Calculated properties

Compound; Space group; Theory; Cell volume per atom [Å3/atom]; expt.
PdSe; P42/mbc, #135; PBE0; 19.9; volume 19.50 Å³/atom (153 K, diffraction)
Y5Pb3; P63/mcm, #193; HSEsol; 28.4; -
Ti2SnC MAX phase; P63/mmc; LAK; 15.3; -
α-Li2IrO3; C2/m; B3LYP; 9.1; -
InI; Cmcm; HSE06+D3; 34.5; volume 37.35 Å³/atom (diffraction)
zincblende BP; -; PBE0; 11.6; volume 11.68 Å³/atom (diffraction)
NbFeSb half-Heusler; -; HSE06; 16.9; -
CdCr2Se4 spinel; -; r²SCAN0; 22.4; volume 22.12 Å³/atom (diffraction)